DFT results

## PdMnTe4, (010)-oriented film, about 8 Å thick ({11-20} on the underlying hexagonal axes), with Fe for the outermost Mn
DFT-r2SCAN results
DOS near EF (about ±0.2 eV): 0.486 states/eV per atom
spin polarization P close to the Fermi level: 15.19 %
largest local spin magnetic moment μ_spin: 3.260 Bohr magnetons

## ε-InSe (space group P-6m2)
DD-RSH-CAM results
calculated largest eigenvalue gap in the neighborhood of the Fermi level: 1.423 eV
calculated energy separation between the highest filled and lowest empty states: 1.423 eV
observed: band gap = 1.31 eV (4 K, near-band-edge photoluminescence peak)

## Mg2Pb3S5 (space group C2/m), Bi substituting for Mg, 1 in 6
DFT-r2SCAN results
unit-cell edge length a: 6.855 Å
lattice parameter b: 3.968 Å
c lattice constant: 17.43 Å
average nearest-neighbor distance at the 6-coordinate dopant site: 2.821 Å
ΔV_atom/V_atom: 2.386 %

## Zn2SrCs2Se4 (space group No. 12), (110) surface, 12.2 Å film
DFT-PBEsol results
calculated bandgap: 2.0 eV

## InAuSc (space group No. 189), (10-10) surface, 4.4 Å film
r2SCAN+SOC results
work function Φ: 4.1 eV

## GaAlAsSb (space group R3m)
r2SCAN+D4 results
volume: 26 Å3/atom

## YLiS2 (space group No. 141), (001) surface, 11.0 Å film
EV93 results
electron affinity (EA): 2.4 eV

## ScKSe2 (space group No. 164), (11-20) surface, 13.7 Å film
DFT-r2SCAN results
surface energy γ: 0.5 J/m2

## SnCa6O8 (space group No. 225)
DFT (LDA) results
calculated largest eigenvalue gap in the neighborhood of the Fermi level: 3.186 eV
calculated energy separation between the highest filled and lowest empty states: 3.186 eV

## IrKS2 (space group No. 160), (11-20) surface, 12.9 Å film
DFT-HSE06 results
ionization potential (IP): 3.9 eV

## ordered PbS0.5Te0.25Se0.25, 2D sheet
SevenNet-l3i5 (machine-learned potential) results
enthalpy of mixing from the two-dimensional end members Pb2SSe and Pb2STe of the same structure type: -1.104 meV/atom

## Cu2RuO5 (space group No. 12), neutral copper-on-ruthenium antisite defect, 32-atom cell, from the pure elements
OFR2 results
remark: doubtful: it includes the strain energy of another functional's geometry
E_f: 3.2 eV

## Pt2YBaP2 (space group No. 164), (11-20) surface, 6.2 Å film
DFT-HSE06 results
DOS near EF (about ±0.2 eV): 0.512 states/eV per atom

## LaCrCl5F (space group I4mm)
r2SCAN+rVV10 results
formation enthalpy: -2.3 eV atom⁻¹

## SnZnAsSb (space group No. 9), (010) surface, 4.3 Å film
HISS+SOC results
calculated bandgap: 1.3 eV

## CsMgAgSe2 (space group C2/m), neutral Ag-on-Mg antisite, 30-atom cell, from the pure elements
DFT (LDA) results
E_f: 3.0 eV

## GaFeSc4, (010)-oriented film, about 12 Å thick (on the ordered crystal's own axes), with Hf for the outermost Sc
DFT-PBEsol results
average nearest-neighbor distance: 2.599 Å
out-of-plane distance between the outermost atoms: 9.461 Å
shortest interatomic distance between a substituted site and the remainder of the film: 2.390 Å

## Cu3La2Ca (space group No. 123), hafnium on the lanthanum site, 1 in 8
DFT-r2SCAN results
DOS near EF (about ±0.4 eV): 0.748 states/eV per atom

## In2S3 (space group R-3c), Al substituting for In, 1 in 12
DFT-HSE06 results
calculated largest eigenvalue gap in the neighborhood of the Fermi level: 1.613 eV
calculated energy separation between the highest filled and lowest empty states: 1.613 eV
observed: undoped In2S3 (β, I41/amd): band gap = 2.0 eV (direct)

## Cu3CoTi4 (space group No. 107), neutral titanium-on-copper antisite defect (next to 4 Co, 4 Cu and 6 Ti), 32-atom cell
DFT-PBEsol results
DOS near EF (about ±0.4 eV): 0.963 states/eV per atom

## Sr2SbSnP (space group No. 11), (010) surface, 4.4 Å film
r2SCAN+SOC results
electron affinity (EA): 3.3 eV

## CrTi3HfN4 (space group No. 8)
DFT-r2SCAN results
DOS near EF (about ±0.4 eV): 0.412 states/eV per atom
spin polarization P close to the Fermi level: -10.00 %
largest local spin magnetic moment μ_spin: 2.056 Bohr magnetons
enthalpy of mixing ΔH_mix from the I4/m end members Ti4CrN4 and Hf4CrN4: 16.33 meV/atom

## CaPdAgSi2 (space group I-4m2), (100) surface, 10.5 Å film
DFT-HSE06 results
remark: doubtful: it includes the strain energy of another functional's geometry
surface energy γ: 1.1 J/m2

## Fe2VC (space group No. 33)
PBEsol+DMFT results
largest persistent d-electron local moment in the paramagnet: 0.700 Bohr magnetons
largest unscreened (instantaneous) d-shell local moment: 1.925 Bohr magnetons
mass enhancement m*/m: 1.760

## Hf6SiBi2 (space group No. 157), neutral vacancy on the bismuth sublattice, 27-atom cell
DFT-r2SCAN results
DOS near EF (about ±0.4 eV): 0.553 states/eV per atom

## K2NiF4-type Ca2SiO4, tin on the calcium site, 1 in 10
DFT-r2SCAN results
calculated largest eigenvalue gap in the neighborhood of the Fermi level: 3.909 eV
calculated energy separation between the highest filled and lowest empty states: 3.909 eV

## Cu3Zr5 (space group No. 123), neutral vacancy on the zirconium sublattice (site 1 of 3), 32-atom cell
optPBE-vdW results
DOS near EF (about ±0.4 eV): 0.880 states/eV per atom

## ordered Ta0.125Nb0.875P (space group No. 35)
MACE-MPA-0 (machine-learned potential) results
isotropic shear modulus μ (Hill approximation): 112.4 GPa
aggregate Young's modulus Y (VRH): 285.5 GPa
Poisson's ratio from the Hill-averaged bulk and shear moduli: 0.270

## Ni3Pt2Co2 (space group No. 12)
PET-OMat-S (machine-learned potential) results
isotropic shear modulus μ (Hill approximation): 87.88 GPa
aggregate Young's modulus Y (VRH): 225.8 GPa
Poisson's ratio from the Hill-averaged bulk and shear moduli: 0.285
longitudinal sound velocity vl (polycrystalline): 4.706 km/s
S-wave velocity of the polycrystalline material: 2.581 km/s
θD from the mean sound velocity: 371.1 K

## ordered Sc0.125In0.75Ga0.125N (space group No. 12), neutral vacancy on the nitrogen sublattice (site 4 of 4), 32-atom cell, from the pure elements
DFT-r2SCAN results
remark: doubtful
E_f: 2.0 eV

## ordered Cd0.2Hg0.4Zn0.4Te (space group No. 1), tin on the zinc site (site 2 of 2), 1 in 6
TM results
net magnetic moment of the simulation cell (spin only): 0.001 Bohr magnetons
largest local spin magnetic moment μ_spin: 0.000 Bohr magnetons

## Ag2SiAs2 (space group No. 122)
DFT-r2SCAN results
hole effective mass (harmonic mean over directions): 0.099 m0